Simulation summary

Q: What does optB86b-vdW give for fergusonite lanthanum orthoniobate (#15) ((010) plane strained biaxially by +2%)?
A: The calculated electronic band gap is 3.8 eV.
When unstrained LaNbO4 (monoclinic fergusonite, C2/c) is measured, the band gap is 4.35 eV (powder, UV-vis diffuse reflectance).

Q: What does DD-r2SCANH+SOC give for TiNBr (R-3m)?
A: The calculated electronic band gap is 1.5 eV.